Computed values

Crystal  Space group  System  Functional  Remark  Result  expt.
Zr$_{2}$Ir$_{3}$Pt$_{3}$  Pmmm  -  r²SCAN  -  bulk elastic modulus 267 GPa  -
ErZrSbO5  P-1, No. 2  -  r²SCAN  -  volume per atom 14.4 A^3/atom  -
GeTeSe  C2/m  -  r2SCAN+rVV10  -  volume per atom 32.3 A^3/atom  -
Na$_{2}$TeO$_{4}$  Pbcn  -  r2SCAN+rVV10  -  formation energy -1.60 eV/atom  Na2TeO4 (phase not stated): formation enthalpy -1270.7 kJ/mol (298 K)
Heusler ScNi$_{2}$Sn  -  -  r²SCAN  -  volume per atom 15.0 A^3/atom  volume 15.10 Å³/atom (diffraction)
Gd$_{2}$RuO$_{5}$  C2/m  -  r²SCAN  -  volume per atom 13.7 A^3/atom  -
CuMn$_{2}$O$_{3}$  Cm  -  HSE06  -  largest atomic magnetic moment 3.90 μ_B; magnetization 0.00 T; energy gain of the FM state over the most stable alternative spin configuration -113 meV per magnetic atom  -
TiIr$_{3}$O$_{8}$  P2  -  r²SCAN  -  magnetic moment per atom 0.00 μB per atom  -
ScNb$_{2}$N$_{3}$  Fddd  ISPIN = 1  r²SCAN  -  calculated density 6.96 g/cm³; energy of cohesion 6.76 eV/atom; DOS(E$_{F}$) 0.339 per eV per atom  -
Fe$_{3}$RhGe$_{4}$  R3  -  r²SCAN  -  calculated density 8.69 g/cm³; energy relative to competing phases 140 meV/atom; energy of cohesion 4.41 eV/atom; DOS(E$_{F}$) 0.41 per eV per atom  -
BaB$_{3}$C$_{2}$N  C2/c  -  r²SCAN  -  shear modulus of elasticity 60 GPa; tensile modulus 153 GPa  -
Co2GeSi  P21  (001) surface, no spin  r²SCAN  -  E$_{surf}$ 1.71 J/m^2  -
Ti$_{3}$MnFe$_{2}$N(1 1 1) slab  F-43m  alternative slab cut  r²SCAN  -  E$_{surf}$ 2.15 J/m^2  -
TeO$_{2}$(1 0 1) slab  I-42d  -  r2SCAN+rVV10  -  ionization potential (IP) 5.23 eV  -
Zn$_{2}$RhO$_{4}$  Imma  -  r²SCAN  -  bulk elastic modulus 176 GPa  -
WTc4  I4/m  -  r²SCAN  -  theoretical band gap E$_{g}$ 0.00 eV  -
Hf$_{4}$VO$_{8}$  Pmmn  -  r²SCAN  -  largest atomic magnetic moment 1.54 μ_B; magnetization 0.00 T; abs(P(E$_{F}$)) 0.00 %; energy gain of the FM state over the most stable alternative spin configuration -187 meV per magnetic atom  -
NbSn$_{2}$Bi  P-1  -  r2SCAN+rVV10  -  formation energy -0.07 eV/atom  -
Lu$_{2}$NiFeO$_{6}$  P2$_{1}$/c  -  r2SCAN+U  the magnetic order is undecided  largest atomic magnetic moment 3.72 μ_B; magnetization 0.66 T; abs(P(E$_{F}$)) 100 %; energy gain of the FM state over the most stable alternative spin configuration 3.6 meV per magnetic atom  -
Mn$_{2}$Pt  Cmcm  -  r²SCAN  -  formation energy -0.58 eV/atom  -
Y$_{2}$Te$_{2}$S  Pnma  -  r2SCAN+rVV10  -  magnetic moment per atom 0.00 μB per atom  -
Be$_{6}$Al$_{2}$O$_{9}$  P-31m  -  HSE06  -  calculated density 3.30 g/cm³; energy relative to competing phases 60 meV/atom  -
Cs$_{4}$MnFe$_{3}$O$_{8}$  C2  -  HSE06  -  calculated density 5.00 g/cm³; energy relative to competing phases 44 meV/atom  -
Y$_{6}$Fe$_{3}$Ni(1 0 -1) slab  Cm  -  r²SCAN  -  E$_{surf}$ 0.93 J/m^2  -
Ti$_{2}$Si$_{5}$  Cmcm  -  r²SCAN  -  formation energy -0.28 eV/atom  -
TaNbGe2As6  Cm  -  r2SCAN+rVV10  -  formation energy -0.21 eV/atom  -
BeSc2SiN4  P21  -  HSE06  -  theoretical smallest direct band-gap energy E$_{g}$,dir 2.90 eV  -
Mg$_{3}$Mo$_{2}$O$_{6}$  C2/m  -  derived from the RPA on the spins' coupling (on r2SCAN+U's orbitals)  -  energy gain of the best antiparallel spin arrangement over parallel alignment in the random phase approximation 448 meV per magnetic atom  -
CuGaO$_{3}$  R3c  -  r²SCAN  -  formation energy -1.30 eV/atom  -
Co$_{2}$TaTe$_{2}$  P2/m  ISPIN = 1  r2SCAN+rVV10  -  volume per atom 19.3 A^3/atom  -
YBi$_{2}$SbTe$_{6}$  P2$_{1}$/m  -  r2SCAN+rVV10  -  volume per atom 34.7 A^3/atom  -
ScRu$_{3}$Ge  P2/m  -  r²SCAN  -  magnetic moment per atom 0.00 μB per atom  -